When SbInO3 [R3c] is calculated with PBEsol, the highest zone-centre vibration of the computed cell is 654.0 cm⁻¹. When Nb2Si [I4/mcm] is calculated with HSE06, the volume is 16.1 Å³/atom. We ran LDA on Zr3MoPt2 [P4/mmm] and found that its density of states within about 0.2 eV of the Fermi level is 0.915 states/eV per atom. We ran PBEsol on Ti2CS [R3m] and found that its formation energy is -1.36 eV/atom. We ran r2SCAN+rVV10 on hexagonal Ni3N (biaxial ε∥ = -1.2%, (10-10) plane) and found that its volume is 9.4 Å³/atom. When W2Al [I4/mcm] (constrained to the Nb2Al lattice) is calculated with r²SCAN, the density of states within about 0.2 eV of the Fermi level is 0.629 states/eV per atom, the Drude plasma energy (mean over directions) is 3.765 eV, the Drude plasma energy (in the basal plane) is 3.241 eV, the Drude plasma energy (along c) is 4.640 eV, the resistivity times mean free path, ρλ (mean over directions) is 14.71 10⁻¹⁶ Ω m² and the resistivity times mean free path, ρλ (in the basal plane) is 19.03 10⁻¹⁶ Ω m². When GaVO4 [Cmcm] is calculated with HSE06, the bulk modulus is 112 GPa. When Cs2MoOF5 [I4mm] is calculated with PET-OMat-S+D3(BJ) (machine-learned potential), the lowest optical phonon at the zone centre (negative if imaginary) is 48.83 cm⁻¹. When Ag2In2TeSe3 [C2] is calculated with HSE06, the theoretical band gap is 0.95 eV. We ran r²SCAN on BeGeN2 [I-42d] (biaxial ε∥ = +1.6%, (001) plane) and found that its theoretical band gap is 3.65 eV. Experiment gives unstrained BeGeN2 (Pmc21) a band gap of 4.9 eV (powder, diffuse reflectance). We ran PBEsol on TiCuZnAl [Pmmm] and found that its volume is 14.0 Å³/atom. When ZrTa2Rh9 [P-3m1] (-2% uniaxial strain along [11-20]) is calculated with HSE06, the density of states within about 0.4 eV of the Fermi level is 0.405 states/eV per atom, the energy relative to the unstrained cell is 8.208 meV/atom and the uniaxial stress, positive in tension is -9.353 GPa. When Nb3Pd [Pm-3n] (constrained to the V3Pd lattice) is calculated with HSE06 (remark: doubtful: the k-mesh, or the interpolation on it, may be too coarse; without LO-TO splitting), the highest zone-center phonon frequency is 322 cm-1. We ran r²SCAN on Cd5Se2Te3 [R3m] and found that its density is 5.617 g/cm³, its mean distance to the nearest neighbour is 2.739 Å, its lattice constant a is 4.520 Å, its lattice constant c is 55.29 Å and its mean distance from the Cd site to its 4 nearest neighbours is 2.769 Å. We ran PBEsol on Ga3AlP2As2 [Cmm2] and found that its volume is 21.4 Å³/atom. When YVS4 [P-1] (3 GPa) is calculated with PET-OMat-S+D3(BJ) (machine-learned potential), the volume is 21.0 Å³/atom. We ran r²SCAN on NbMo2Al9 [Fmmm] and found that its formation energy is -0.36 eV/atom. We ran Tersoff (force field) on SiGe [Imm2] (-0.8% biaxial strain in the (001) plane) (remark: without LO-TO splitting) and found that its highest zone-center phonon frequency is 518 cm-1. Experiment gives Si0.5Ge0.5 (diamond-type random alloy, Fd-3m) a highest zone-centre phonon of 490 cm⁻¹ (film, 300 K, Raman scattering). When PdCu7 [Fm-3m] is calculated with MS-PBEl, the density of states within about 0.2 eV of the Fermi level is 0.293 states/eV per atom. We ran PBEsol+U on Tl2HgSiSe4 [I-42m] and found that its volume is 31.2 Å³/atom. We ran r²SCAN on PtNiCuRu [Pmmm] (remark: doubtful: the cell and its end members may not have kept one structure) and found that its energy of mixing from PtNiCu2 and PtNiRu2 in the P4/mmm structure is 134.6 meV/atom. We ran r²SCAN on FrK3Br4 [Cmmm] and found that its lowest optical phonon at the zone centre (negative if imaginary) is 31.09 cm⁻¹. When LaBS3 [C2/m] is calculated with evGW0@r2SCAN, the theoretical smallest direct gap is 3.947 eV. In the lab, LaBS3 (Pna21) shows a band gap of 3.18 eV. We ran r²SCAN on Cs2AgAs [Cmcm] and found that its static dielectric constant is 11.6.